Simulation summary

SOGGA run on ordered CaGe2As0.5P1.5 in Pm, shear strain of +2.25% between the [010] and [001] directions finished: density of electronic states g(E) within roughly 0.2 eV on either side of the Fermi level = 0.090 states/eV per atom
DD-RSH-CAM run on TlK2RbBr4 in P2/m, lattice parameters set to RbK2TlCl4 values finished: calculated band-gap energy = 5.87 eV
r2SCAN run on ScSeO in Cmce finished: density of electronic states g(E) within roughly 0.4 eV on either side of the Fermi level = 0.165 states/eV per atom
SevenNet-l3i5 (machine-learned potential) run on SnCuYS3 in Ama2 finished: shear modulus (VRH average) = 17.74 GPa, VRH Young's modulus = 46.31 GPa, Poisson's ratio (Hill) = 0.305, longitudinal sound velocity v_l (polycrystalline) = 3.701 km s⁻¹, isotropic aggregate V_S = 1.960 km s⁻¹, Debye temperature from elastic constants = 232.7 K
rSCAN run on Al3B4N7 in R3m, 5 GPa finished: calculated minimum direct band gap = 4.660 eV
TM run on AlPt4Ti in Cmmm, lattice parameters set to TiCu4Al values finished: density of electronic states g(E) within roughly 0.2 eV on either side of the Fermi level = 0.573 states/eV per atom
PBEsol run on Hg2Mn3S2Te3 in R3m (remark: not the ground state) finished: cell volume per atom = 27.8 Å^3/atom
PBEsol run on Ag2CdZr in I-4m2 finished: cell volume per atom = 18.4 Å^3/atom
PET-OMAD-S (machine-learned potential) run on CuAu-ordered InGaP2 in P-4m2, 1 + 1 superlattice finished: average lattice thermal conductivity at 300 K = 48.10 W/m·K, κ_ph(300 K) perpendicular to the c axis = 50.95 W/m·K, c-axis lattice thermal conductivity at 300 K = 42.40 W/m·K, average κ_L at 300 K (isotopically pure) = 49.58 W/m·K
PBEsol run on ordered MgHf0.5Zr0.5N2 in P2/m finished: enthalpy of formation = -1.57 eV atom⁻¹
HSE06 run on AgCuBa in Amm2 finished: density of electronic states g(E) within roughly 0.4 eV on either side of the Fermi level = 0.374 states/eV per atom, BaAg2–BaCu2 mixing energy (P6/mmm endmembers as reference) = 7.715 meV/atom
HSE06 run on ordered Si0.5Ge0.1Sn0.4 in R3m (remark: doubtful) finished: calculated minimum direct band gap = 0.243 eV
PBE0-1/3 run on AlB2N3 in I-4m2, 12 GPa finished: calculated band-gap energy = 6.05 eV
optPBE-vdW run on ordered Hg0.8Zn0.2S in I-4m2, uniaxial [100] strain of +1% finished: strain energy per atom = 0.306 meV/atom, stress along the uniaxial loading direction (positive for tension) = 0.421 GPa
r2SCAN run on ZnCd2Mg3Se6 in P-4m2 finished: frequency of the lowest Γ-point optical mode (negative values denote imaginary frequencies) = 35.12 cm^-1, average lattice thermal conductivity at 300 K = 6.383 W/m·K, κ_ph(300 K) perpendicular to the c axis = 7.471 W/m·K, c-axis lattice thermal conductivity at 300 K = 4.205 W/m·K, average κ_L at 300 K (isotopically pure) = 6.642 W/m·K
PET-OMat-S (machine-learned potential) run on Ir in I4/mmm finished: cell volume per atom = 15.0 Å^3/atom; vs lab value: Ir (Fm-3m): volume 14.15 Å³/atom (diffraction)